PET-OMat-S (machine-learned potential) run on Ti3MoSi4 [Pmmm], -2.25% biaxial strain in the (010) plane (remark: without LO-TO splitting) finished: highest phonon wavenumber at q = 0 (without LO–TO splitting) = 444 cm^-1
PET-OMat-S (machine-learned potential) run on HfV3O8 [C2/m] (remark: without LO-TO splitting) finished: highest phonon wavenumber at q = 0 (without LO–TO splitting) = 772 cm^-1
GFN1-xTB (tight binding) run on SiGe7 [Amm2], +2% uniaxial strain along [010] (remark: without LO-TO splitting) finished: highest phonon wavenumber at q = 0 (without LO–TO splitting) = 311 cm^-1
DFT-PBE run on trigonal Te [P3221] (remark: without LO-TO splitting) finished: highest phonon wavenumber at q = 0 (without LO–TO splitting) = 129 cm^-1; vs experimental value: highest zone-centre phonon 141 cm⁻¹ (Raman at room temperature)
DFT-r2SCAN run on CdLiC₁₂ [P6/mmm, #191] (remark: doubtful: it relaxed to a cell whose proportions differ from the given one's by over 8%; without LO-TO splitting) finished: highest phonon wavenumber at q = 0 (without LO–TO splitting) = 1414 cm^-1
DFT-r2SCAN run on Au₃CsSe₂ [P3̄m1, #164], -2.25% biaxial strain in (101̄0), no Poisson relaxation (remark: without LO-TO splitting) finished: highest phonon wavenumber at q = 0 (without LO–TO splitting) = 242 cm^-1
DFT-PBEsol run on CdMgSSe [P3m1, #156], +2.4% uniaxial strain parallel to [112̄0] (remark: without LO-TO splitting) finished: highest phonon wavenumber at q = 0 (without LO–TO splitting) = 328 cm^-1
PET-OMat-S+D3(BJ) (machine-learned potential) run on In₄Se₃S [P3m1, #156] (remark: without LO-TO splitting) finished: highest phonon wavenumber at q = 0 (without LO–TO splitting) = 259 cm^-1
SevenNet-0 (machine-learned potential) run on C15 Zn₂Mg (remark: without LO-TO splitting) finished: highest phonon wavenumber at q = 0 (without LO–TO splitting) = 258 cm^-1
DFT-PBE run on SbAlPAs [P3m1, #156] (remark: without LO-TO splitting) finished: highest phonon wavenumber at q = 0 (without LO–TO splitting) = 470 cm^-1
DFT-PBE run on θ-Al2O3 [C2/m] (remark: without LO-TO splitting) finished: highest phonon wavenumber at q = 0 (without LO–TO splitting) = 803 cm^-1; vs experimental value: Al2O3 (corundum, R-3c): highest zone-centre phonon 751 cm⁻¹ (ceramic, Raman backscattering)
PET-OMat-S (machine-learned potential) run on L10 FeNi [P4/mmm, #123], -4.5% (001) biaxial strain (remark: without LO-TO splitting) finished: highest phonon wavenumber at q = 0 (without LO–TO splitting) = 310 cm^-1
MACE-MPA-0 (machine-learned potential) run on D022 tantalum trialuminide (remark: without LO-TO splitting) finished: highest phonon wavenumber at q = 0 (without LO–TO splitting) = 366 cm^-1
DFT (LDA) run on MgCdNF [P3m1], at 6 GPa (remark: without LO-TO splitting) finished: highest phonon wavenumber at q = 0 (without LO–TO splitting) = 590 cm^-1
PET-OMat-S (machine-learned potential) run on AgMo [Pm3̄m, #221] (remark: without LO-TO splitting) finished: highest phonon wavenumber at q = 0 (without LO–TO splitting) = 166 cm^-1
MACE-MPA-0 (machine-learned potential) run on Ta₃HfSi₄ [Pm, #6] (remark: without LO-TO splitting) finished: highest phonon wavenumber at q = 0 (without LO–TO splitting) = 424 cm^-1
LDA+SOC run on zinc-blende titanium(IV) carbide (remark: without LO-TO splitting) finished: highest phonon wavenumber at q = 0 (without LO–TO splitting) = 577 cm^-1
PBE+D3(BJ) run on LiInCl4, sheet (remark: without LO-TO splitting) finished: highest phonon wavenumber at q = 0 (without LO–TO splitting) = 342 cm^-1
MACE-MPA-0 (machine-learned potential) run on Nb₂PbBaO₆ [Fm3̄m, #225] (remark: without LO-TO splitting) finished: highest phonon wavenumber at q = 0 (without LO–TO splitting) = 588 cm^-1
DFT-PBEsol run on GaAlP2 [Cm], +1.6% biaxial strain in the (001) plane (remark: without LO-TO splitting) finished: highest phonon wavenumber at q = 0 (without LO–TO splitting) = 426 cm^-1
SevenNet-l3i5 (machine-learned potential) run on Zr7As4O8 [P-1] (remark: doubtful: it relaxed to a cell whose proportions differ from the given one's by over 8%; without LO-TO splitting) finished: highest phonon wavenumber at q = 0 (without LO–TO splitting) = 645 cm^-1
r2SCAN+D3(BJ)-ATM run on AlGa₂PAs₂ [P3m1, #156] (remark: without LO-TO splitting) finished: highest phonon wavenumber at q = 0 (without LO–TO splitting) = 437 cm^-1
DFT-r2SCAN run on BN, sheet, +1% biaxial strain in its plane (remark: without LO-TO splitting) finished: highest phonon wavenumber at q = 0 (without LO–TO splitting) = 1308 cm^-1
SevenNet-0 (machine-learned potential) run on MnVPb₃O₈ [R3m, #160] (remark: without LO-TO splitting) finished: highest phonon wavenumber at q = 0 (without LO–TO splitting) = 829 cm^-1